Formula  Space group  Case  Theory  Result  experiment
V4Mn3Ru  Pmmm  -  LDA  density of electronic states g(E) within roughly 0.2 eV on either side of the Fermi level 0.623 states/eV per atom  -
ScMnC2  No. 129  -  PET-OMat-S (machine-learned potential)  elastic stiffness coefficient c44 64.50 GPa; Poisson's ratio ν_H in the Hill approximation 0.301; speed of sound (longitudinal, polycrystalline) 8.037 km s⁻¹; isotropic aggregate V_S 4.287 km s⁻¹; Debye temperature (elastic) 653.3 K  -
CdI2-type FeBr2  P-3m1  spins up-up-down  rVV10+SOC  largest local spin magnetic moment μ_spin 3.418 μB; maximum on-site orbital magnetic moment (absolute value) 0.180 μB  FeBr2 (hexagonal, P-3m1): ordered moment 4.4 μB (for Fe, neutron diffraction)
ordered MgW0.5Mo0.5  No. 99  -  WC  density of electronic states g(E) within roughly 0.2 eV on either side of the Fermi level 0.728 states/eV per atom; average band velocity magnitude at E_F 3.459 10⁵ m/s  -
KRbCd2Ir2Cl12  C2  +2% uniaxial strain along [100], other dimensions held  r²SCAN  average nearest-neighbor distance ⟨d_NN⟩ 2.488 Å; d_min(Rb–first shell) 3.239 Å; maximum distance from Rb to its first-shell neighbors 3.303 Å  -
Y6AsS4  Cmcm  -  GGA-PBEsol  ΔE_f -1.86 eV atom⁻¹  -
LuNb2Al4  No. 139  -  optB88-vdW  ΔE_f -0.42 eV atom⁻¹  -
FeGa5  No. 140  -  HSE12  total magnetic moment per atom 0.42 μB per atom  -
POCl3  No. 31  -  LDA  CBM effective mass 1.21 mₑ  -
BiSF  No. 156  -  TASK  CBM effective mass 0.40 mₑ  -
As2S2Se  R3m  -0.5% biaxial strain in the (0001) plane  HSE06+D3  CBM effective mass 0.20 mₑ  -
Ru2Ni6Si3Ge  Pm  -1% biaxial strain in the (100) plane  r²SCAN  atomic volume 11.6 Å³ per atom  -
AgCu2O4  Imma  -1.5% biaxial strain in the (010) plane  PBEsol+DMFT  maximum dynamically screened moment of a d shell in the paramagnetic state 0.268 μB; largest instantaneous d-electron local moment 0.849 μB; quasi-particle mass in units of the bare band mass 1.762  -
GaGeSb  P-3m1  -  PET-MAD-S 1.6 (machine-learned potential)  arithmetic mean of the Voigt and Reuss shear moduli 27.06 GPa; modulus of elasticity (Hill average) 69.20 GPa; elastic stiffness coefficient c11 90.67 GPa; elastic stiffness coefficient c12 33.40 GPa; elastic stiffness coefficient c13 29.87 GPa; elastic stiffness coefficient c33 102.1 GPa  -
Hf2NbMn3  No. 166  -  SCAN  total magnetic moment per atom 0.73 μB per atom  -
anatase-type SnO2  I41/amd  -  SG4  isotropic aggregate V_S 2.877 km s⁻¹; Debye temperature (elastic) 401.6 K  SnO2 (P42/mnm): transverse speed of sound 3.809 km/s (single crystal, Voigt-Reuss-Hill average of ultrasonic elastic constants), Debye temperature 570 K